DFT results

HISS+SOC predicts that hexagonal SrCuSi (P-6m2) has an average volume per atom of 22.8 Å^3/atom.
Experiment gives Al2Cu (I4/mcm) a volume of 14.96 Å³/atom (diffraction). r²SCAN+D3(BJ)-ATM+SOC gives orthorhombic Al2Cu (Pmmm) an average volume per atom of 14.1 Å^3/atom.
DFT (r2SCAN) gives tetragonal ordered Cs1.5Rb0.5Se (P-4m2) an average volume per atom of 48.7 Å^3/atom.
r²SCAN+SOC gives tetragonal CaZn3Al4 (P4/mmm) an average volume per atom of 18.4 Å^3/atom.